B6O in R-3m, at 4 GPa / PBEsol+D3(BJ) / average volume per atom 7.1 A^3/atom; vs experimental value: B6O (R-3m) at ambient pressure: volume 7.37 Å³/atom (diffraction)
rhombohedral Mo$_{2}$N in R-3m, external pressure of 2 GPa / MACE-MPA-0 (machine-learned potential) / average volume per atom 11.8 A^3/atom; vs experimental value: Mo2N (I41/amd) at ambient pressure: volume 11.76 Å³/atom (diffraction)